Calculated properties

rhombohedral TaLaBa₂O₆ (R3̄), uniaxially strained by +1.5% along [11̄00] | HSE06 | cell volume per atom: 16.1 A^3/atom
HfSi4C4Sn (Cm), +1.5% biaxial strain in the (001) plane | r2SCAN | cell length a: 10.41 angstrom | lattice parameter b: 3.205 angstrom | lattice parameter c: 8.520 angstrom | ρ_calc: 5.346 g/cc | nearest-neighbor distance averaged over all atoms: 1.947 angstrom | minimum distance from Si to its nearest neighbors: 1.859 angstrom
rhombohedral ZnHgMg₂Se₄ (R3m) | HLE17 | calculated bandgap energy: 1.42 eV
orthorhombic Al₄Ga₂AsSb₅ (Pmm2) | B3PW91 | calculated Eg^dir: 1.669 eV
triclinic C₅H₆N₂O₅ (P1̄), under an applied pressure of 3 GPa | rVV10 | hole conductivity effective mass (directional harmonic mean): 1.950 m₀
triclinic KPH (P1) | BEEF-vdW | effective mass of electrons: 0.54 m₀
monoclinic Pb₄AgAuNi₂ (P2/m) | r2SCAN | ρ_calc: 11.94 g/cc | nearest-neighbor distance averaged over all atoms: 2.723 angstrom | cell length a: 5.417 angstrom | lattice parameter b: 4.320 angstrom | lattice parameter c: 7.438 angstrom | lattice parameter β (conventional cell): 90.19 °
trigonal SiC (P3m1), sheared by +1.5% between the [112̄0] and [0001] axes | GFN1-xTB (tight binding) | calculated bandgap energy: 2.18 eV; vs lab value: unstrained SiC (phase not stated): band gap 3.26 eV
Au2AgSb (P4/mmm) | r2SCAN | cell volume per atom: 19.4 A^3/atom
monoclinic AlPd₃WMo₂Ge₂ (Pm) | SevenNet-0 (machine-learned potential) | cell volume per atom: 15.5 A^3/atom
tetragonal MoB, uniaxially strained by -3% along [001] | r2SCAN | cell volume per atom: 10.1 A^3/atom; vs lab value: unstrained MoB (I41/amd): volume 10.23 Å³/atom (diffraction)
tetragonal VMg₄O₅ (I4/m), uud spin arrangement | PBEsol | magnetization M: 0.10 μB per atom
monoclinic Sn₃GeTe₄ (P2/c), uniaxially strained by -1.5% along [001] | MACE-MPA-0 (machine-learned potential) | strain energy per atom: 0.847 meV atom⁻¹ | stress along the uniaxial loading direction (positive for tension): -0.567 GPa
monoclinic TlAsP₂S₆ (P2₁) | MACE-MPA-0 (machine-learned potential) | E_f: -0.27 eV per atom
monoclinic W₂P₃ (C2/m) | r2SCAN | ρ_calc: 9.827 g/cc | nearest-neighbor distance averaged over all atoms: 2.383 angstrom | cell length a: 12.72 angstrom | lattice parameter b: 3.221 angstrom | lattice parameter c: 9.256 angstrom | lattice parameter β (conventional cell): 124.8 °
rhombohedral Ga₇P₂As₄Sb (R3m) | r2SCAN | E_f: -0.41 eV per atom
rhombohedral Sc₅SeS₄ (R3̄m) | r2SCAN | cell volume per atom: 18.2 A^3/atom
tetragonal Al₄Co₃ (I4/mmm), biaxially strained by +1.5% in the (001) plane, cell otherwise fixed | r2SCAN | density of states within about 0.2 eV of the Fermi energy: 0.251 states/eV per atom | degree of spin polarisation around EF: -4.26 % | highest spin magnetic moment among all atomic sites: 1.575 μ_B
K4WO5 (I4), +2% biaxial strain in the (110) plane | r2SCAN-L | effective mass of electrons: 0.72 m₀
NiSi2P3 (Imm2), +3% uniaxial strain along [001] | PBEsol+DMFT | long-time d-shell moment in the paramagnet (maximum over sites): 0.079 μ_B | maximum instantaneous local moment of a d shell: 0.981 μ_B | mass enhancement factor: 1.264
HfTa2CrC3 (R3m) | PBEsol | cell volume per atom: 11.7 A^3/atom
hexagonal BN, uniaxially strained by -2.4% along [11̄00] | r2SCAN+rVV10 | avg. transverse strain εT: 0.164 %
hexagonal Co₄NbTa (P6₃mc), nonmagnetic calculation | LDA | density of states within about 0.4 eV of the Fermi energy: 1.458 states/eV per atom
tetragonal ZnAgAsO₄ (I4̄) | PBEsol | cell volume per atom: 14.5 A^3/atom
orthorhombic GaZnY (Imm2), uniaxially strained by -2% along [001] | PBEsol | cell length a: 4.372 angstrom | lattice parameter b: 7.131 angstrom | lattice parameter c: 7.349 angstrom | ρ_calc: 6.494 g/cc | nearest-neighbor distance averaged over all atoms: 2.661 angstrom | minimum distance from Y to its nearest neighbors: 2.992 angstrom
monoclinic VZrHfTe₆ (Cm), nonmagnetic calculation | r2SCAN+D3(BJ) | cell length a: 15.10 angstrom | lattice parameter b: 3.835 angstrom | lattice parameter c: 9.483 angstrom | ρ_calc: 6.966 g/cc | nearest-neighbor distance averaged over all atoms: 2.792 angstrom
orthorhombic TiTaHfCo₆Si₆ (Fmm2), under an applied pressure of 10 GPa | r2SCAN | calculated bandgap energy: 0.00 eV
LaGa2Si2 (P-3m1) | MS2 | density of states within about 0.2 eV of the Fermi energy: 0.387 states/eV per atom
tetragonal Pb₅GeSe₃S₃ (P4/mmm) | HSE06 | cell volume per atom: 26.9 A^3/atom
cubic MgPo (F4̄3m) | PET-MAD-S 1.6 (machine-learned potential) | bulk modulus B0: 31 GPa
trigonal GaIn₃Se₄ (P3m1) | HSE06 | calculated bandgap energy: 0.97 eV
monoclinic CuCaSbTe₃ (P2₁/m) | r2SCAN | effective mass of electrons: 0.24 m₀